First-principles data

PET-OMat-S (machine-learned potential) predicts that AuAgIn (F-43m) has a polycrystalline longitudinal elastic wave velocity v<sub>l</sub> of 2.495 km/s, a S-wave velocity of the polycrystalline material of 0.242 km/s and a Debye temperature Θ<sub>D</sub> from the average sound velocity of 28.98 K.

PBE+D3(BJ) predicts that a free-standing 2D crystal of SnSeS (P1, triclinic) (1-layer-thick film) has an average distance from each atom to its closest neighbor of 2.625 Å, a thickness excluding van der Waals radii of 3.245 Å, a lattice parameter a of 6.472 Å and a lattice parameter b of 11.21 Å.

MACE-MPA-0 (machine-learned potential) gives Ni (Fm-3m) a G<sub>Hill</sub> of 94.93 GPa, a polycrystalline Young's modulus (Hill) of 248.4 GPa, an elastic constant C<sub>11</sub> of 290.1 GPa, an elastic constant C<sub>12</sub> of 179.1 GPa and an elastic constant C<sub>44</sub> of 136.0 GPa. Experimentally, Ni (Fm-3m) has a shear modulus of 78 GPa (approximate value), a Young's modulus of 210 GPa (298 K), a C11 of 247 GPa (fcc), a C12 of 147.3 GPa (fcc) and a C44 of 131.7 GPa (0 K).

PET-OMat-S (machine-learned potential) gives a (11-20) slab of SnGeSi (P3m1, trigonal) (4.2 Å film with H-terminated surfaces) a surface energy γ relative to the bulk crystal and gas-phase H<sub>2</sub> of 0.182 J/m².

r²SCAN predicts that Cd substituting for Sn in Au5Sn (R32) (1 in 4) (remark: doubtful) has an electronic DOS in a window of about ±0.4 eV centered on the Fermi energy of 0.302 states/eV per atom.

PBE+D3(BJ) predicts that a neutral Mo vacancy (site 1 of 2) in WMoS3Te (Imm2) (24-atom cell, from the pure elements) has an E<sub>f</sub> of 6.56 eV.

PBEsol gives Pb<sub>5</sub>SnLa<sub>8</sub> (I-4, tetragonal) a theoretical density of 8.126 g/cc, an average distance from each atom to its closest neighbor of 3.241 Å, a lattice parameter a of 9.753 Å, a length of lattice vector c of 9.736 Å, an average distance from Pb to its 8 nearest neighbors of 3.381 Å and an average distance from Sn to its 8 nearest neighbors of 3.359 Å.

LDA predicts that a neutral Si<sub>Ge</sub> center (3-fold site) in SnSi<sub>5</sub>C<sub>4</sub>Ge<sub>2</sub> (P3m1, trigonal) (48 atoms/cell) has an electronic DOS in a window of about ±0.4 eV centered on the Fermi energy of 0.146 states/eV per atom.

rVV10 gives NiRu<sub>5</sub> (Pmn2<sub>1</sub>, orthorhombic) (remark: doubtful: it includes the strain energy of another functional's geometry) a ΔH<sub>f</sub> of 0.07 eV per atom.

MACE-MPA-0 (machine-learned potential) gives Ni<sub>4</sub>CoSi<sub>10</sub> (C2/m, monoclinic) a ΔH<sub>f</sub> of -0.39 eV per atom.

PBE gives MnP-type iridium monosilicide (remark: doubtful: it includes the strain energy of another functional's geometry) a ΔH<sub>f</sub> of -0.65 eV per atom. In the lab, it shows a formation enthalpy of -128.8 kJ/mol (powder, high-temperature direct synthesis calorimetry).

PBEsol predicts that a thin (001)-oriented layer of CoRuSi<sub>2</sub> (roughly 9 Å in thickness, outermost Ru sites occupied by Ir) has a workfunction of 4.75 eV.

PBE+D3(BJ) gives a (010) slab of Al<sub>4</sub>InP<sub>3</sub>As<sub>2</sub> (Cm, monoclinic) (4.0 Å slab) an E<sub>vac</sub> − E<sub>CBM</sub> of 3.68 eV.

PW91 predicts that As substituting for Si in MnP-type NiSi (Pnma) (25% As) has an electronic DOS in a window of about ±0.4 eV centered on the Fermi energy of 0.369 states/eV per atom.

MACE-MPA-0 (machine-learned potential) predicts that SiGeO<sub>4</sub> (I-4m2, tetragonal) has an excess enthalpy over a mechanical mixture of Fd-3m SiO<sub>2</sub> and Fd-3m GeO<sub>2</sub> of 2.544 meV per atom.

PBEsol predicts that a neutral V<sub>O</sub> center (next to 2 W) in tetragonal tungstic oxide (P4/ncc, tetragonal) (32 atoms/cell) has a calculated energy gap between occupied and unoccupied states of 0.000 eV.

PET-MAD-S 1.6 (machine-learned potential) predicts that VTa<sub>2</sub>C<sub>3</sub> (Immm, orthorhombic) has a bulk modulus K of 249 GPa.

PBEsol predicts that InYN<sub>2</sub> (P4/mmm, tetragonal) has a calculated band gap of 0.00 eV.

PBEsol predicts that a (100) slab of NiCoSi<sub>4</sub> (P4/nmm, tetragonal) (5.6 Å slab) has a surface energy γ of 1.82 J/m².

PBEsol gives a (001) slab of PtMo (Pmma, orthorhombic) (9.8 Å slab) an average distance from each atom to its closest neighbor of 2.691 Å, a slab thickness between the outermost nuclei of 7.918 Å and a minimum interatomic distance of 2.675 Å.

PET-OMAD-S (machine-learned potential) gives a (11-20) slab of AlB2-type Ga<sub>2</sub>Ca (10.8 Å slab) a surface energy γ of 0.98 J/m².

AM05 predicts that TaTiSi<sub>4</sub> (F222, orthorhombic) has an electronic DOS in a window of about ±0.2 eV centered on the Fermi energy of 0.253 states/eV per atom.

r2SCAN+rVV10 gives Ni2Al5 (C2/m) (remark: doubtful: it includes the strain energy of another functional's geometry) a ΔH<sub>f</sub> of -0.33 eV per atom.

PBE gives a neutral Mn vacancy in MnS (I-4m2) (under +2% of biaxial strain in the (001) plane, 32-atom cell) a mean radial displacement of the defect's first coordination shell (positive outward) of 0.100 Å and a maximum host-atom displacement Δr<sub>max</sub> of 0.104 Å.

PBEsol predicts that a (110) slab of thortveitite-type indium digermanate (C2/m, monoclinic) (10.5 Å slab) has an average distance from each atom to its closest neighbor of 1.831 Å, a slab thickness between the outermost nuclei of 9.792 Å and a minimum interatomic distance of 1.748 Å.

PBE gives a neutral V<sub>Si</sub> center (site 2 of 3) in SiGe (C2/m, monoclinic) (36 atoms/cell) a mean radial displacement of the defect's first coordination shell (positive outward) of -0.136 Å and a maximum host-atom displacement Δr<sub>max</sub> of 0.455 Å.

PBEsol gives W<sub>3</sub>Nb (Cmmm, orthorhombic) a lattice parameter a of 3.174 Å, a lattice parameter b of 4.489 Å, a length of lattice vector c of 9.015 Å, a theoretical density of 16.66 g/cc, an average distance from each atom to its closest neighbor of 2.726 Å and a minimum interatomic distance of 2.718 Å.

PBE gives RbCsO<sub>6</sub>Cl<sub>2</sub> (R3m, rhombohedral) an elastic constant C<sub>44</sub> of 6.22 GPa, a highest Γ-point phonon frequency of the simulation cell of 898.6 cm^-1, an excess enthalpy over a mechanical mixture of R3m RbO<sub>3</sub>Cl and R3m CsO<sub>3</sub>Cl of 2.811 meV per atom, a Poisson's ratio ν<sub>H</sub> in the Hill approximation of 0.280, a polycrystalline longitudinal elastic wave velocity v<sub>l</sub> of 2.218 km/s and a S-wave velocity of the polycrystalline material of 1.227 km/s.

LDA (VWN) gives a (100) slab of Au<sub>3</sub>Pd (I4/mmm, tetragonal) (6.1 Å slab) an electronic DOS in a window of about ±0.2 eV centered on the Fermi energy of 0.382 states/eV per atom.

LDA gives a free-standing 2D crystal of Nb<sub>4</sub>TeS<sub>3</sub>Se<sub>4</sub> a ΔH<sub>f</sub> of -0.89 eV per atom.

r2SCAN+D3(BJ) predicts that the (100) surface of Cd2ZnS2Se (I-4m2) (8.1 Å film) has an IP of 5.94 eV.

PBE+D3(BJ) gives a free-standing 2D crystal of rhombohedral antimony(III) iodide (R-3, rhombohedral) (1-layer-thick film) an average distance from each atom to its closest neighbor of 3.035 Å, a thickness excluding van der Waals radii of 3.579 Å and a lattice parameter a of 7.405 Å.